Simulation summary

[PBE+D3(BJ)] BiS₃Sb₃Te₃ in P1, Liᵢ×, 30-atom supercell, referenced to the pure elements: formation energy = -0.87 eV
[rSCAN] ordered Si₀.₅Ge₀.₅O₂ in P6₃mc (remark: doubtful: it includes the strain energy of another functional's geometry): ΔH_mix relative to SiO₂ (P63/mmc) and GeO₂ (P63/mmc) = 6.330 meV atom⁻¹
[MEAM (force field)] CoCu intermetallic in P-3m1: atomic volume = 11.5 Å^3/atom
[LDA] Al₃GaIn₂Se₃Te₃, 2D sheet (remark: doubtful: it includes the strain energy of another functional's geometry): mixing energy relative to isostructural In₅GaTe₃Se₃ and Al₅GaTe₃Se₃ sheets = -14.19 meV atom⁻¹
[r2SCAN] PdAuSn₈ intermetallic in C222, (010) facet, 17.3 Å thick film (remark: doubtful): average DOS within approximately ±0.2 eV of the Fermi level = 0.420 states/eV per atom
[rev-vdW-DF2] Bi₂GeSb₂Te₇ in P-3m1, Teᵢ×, supercell size: 36 atoms: max. displacement of host atoms = 1.124 Å
[PBE+D3(BJ)] HfSnS2Se2 in P2/m: formation enthalpy = -0.95 eV atom⁻¹
[PBE] niobium zirconium titanium oxide Nb₂ZrTiO₈ in I4/mmm (remark: doubtful: it includes the strain energy of another functional's geometry): formation enthalpy = -2.71 eV atom⁻¹
[PBEsol] CuAl₄ intermetallic in Immm, (001) facet, 21.1 Å thick film: average DOS within approximately ±0.2 eV of the Fermi level = 0.388 states/eV per atom
[r2SCAN+rVV10] NbS₂Se₂W in Cm: average DOS within approximately ±0.2 eV of the Fermi level = 0.483 states/eV per atom
[r2SCAN] MgZnO2 in P3m1: K0 = 137 GPa
[HSE06] Ge₃Si₂Sn in Cm, (010) facet, d_slab = 6.1 Å, hydrogen termination: valence band maximum below the vacuum level = 5.09 eV
[PBE+D3(BJ)] NbW2MoS8 in Pmm2, neutral Mo-on-W antisite (site 2 of 2), 24-atom cell: average DOS within approximately ±0.4 eV of the Fermi level = 0.240 states/eV per atom
[BLYP] RuNi intermetallic in P4/mmm, (101) facet, 6.4 Å thick film: average DOS within approximately ±0.2 eV of the Fermi level = 1.540 states/eV per atom
[HSE06@PBE] ordered MoS₁.₅Se₀.₅ in Pm, V(Mo)× (next to 4 S and 2 Se), supercell size: 36 atoms: calculated largest energy gap near the Fermi level = 0.608 eV, calculated gap between the highest occupied and lowest unoccupied levels = 0.418 eV; vs observed: MoS1.5Se0.5 (alloy, P63/mmc): optical gap 1.79 eV (1 layer, photoluminescence)
[PBE] pyrite-type GeO₂, (001) facet, 9.5 Å thick film: specific surface energy = 0.79 J/m²
[PBEsol] tetragonal O₂Zr, (100) facet, 10.8 Å thick film: electron affinity χ = 2.35 eV; vs observed: O2Zr (phase not stated): electron affinity 2.07 eV
[LDA] rock-salt ClNa in Fm-3m, (001) facet, 11.2 Å thick film: valence band maximum below the vacuum level = 6.63 eV; vs observed: ClNa (Fm-3m): ionisation energy 8.54 eV (photoelectric threshold)
[PBEsol+D3(BJ)] silver gold telluride AgAuTe in Cmcm, (100) facet, 6.6 Å thick film (remark: doubtful: it includes the strain energy of another functional's geometry): specific surface energy = 0.69 J/m²
[r2SCAN] hafnium tantalum niobium carbide HfTaNbC₃ in I4mm, Sn(Nb), sublattice concentration 1/5: substitution energy E_sub = 5.38 eV
[PBE] scheelite GeO₄Zr, (001) facet, 5.3 Å thick film: valence band maximum below the vacuum level = 7.19 eV
[rSCAN] ordered Hf₀.₇₅Zr₀.₂₅O₂ in Amm2, Nb(Hf) (site 1 of 2), sublattice concentration 1/6 (remark: doubtful: it includes the strain energy of another functional's geometry): substitution energy E_sub = 3.64 eV
[PBE] Hf2CSn MAX phase in P63/mmc, neutral O interstitial, 32-atom cell: max. displacement of host atoms = 0.472 Å
[PBEsol] cobalt nickel silicide CoNi₂Si₆ in Immm, (100) facet, 7.6 Å thick film: average DOS within approximately ±0.2 eV of the Fermi level = 0.277 states/eV per atom
[PBE] tantalum niobium silicide TaNbSi in P3m1 (remark: without LO-TO splitting): highest optical phonon frequency at Γ = 415 cm-1
[Stillinger-Weber (force field)] Zn3STe2 in I-4m2: atomic volume = 25.5 Å^3/atom
[SevenNet-0 (machine-learned potential)] HgPb₃SeTe₃ in Amm2, V(Te)× (next to 2 Hg and 4 Pb), 32-atom supercell, referenced to the pure elements: formation energy = 0.51 eV
[PW91] FeB-type HfSi in Pnma, (010) surface, 9.4 Å film: work function φ = 3.60 eV
[PBEsol] YInN2 in R-3m, C substituting for N, 1 in 14: cell parameter a = 3.423 Å, unit cell dimension c = 15.93 Å, mean dopant-site bond length (CN = 6) = 2.399 Å, volume change per atom = 0.747 %
[PBE+D3(BJ)] InGa3Se4 in P21/m: cell parameter a = 6.655 Å, b-axis length = 3.830 Å, unit cell dimension c = 16.15 Å
[HSE06] CaZn2P2 in P-3m1, (11-20) surface, 6.0 Å film: valence band maximum below the vacuum level = 4.63 eV; vs observed: CaZn2P2 (P-3m1): ionisation energy 5 eV (powder, photoelectron yield spectroscopy)
[PBEsol] Ge₄Si₂W₃ in Fmm2: atomic volume = 14.4 Å^3/atom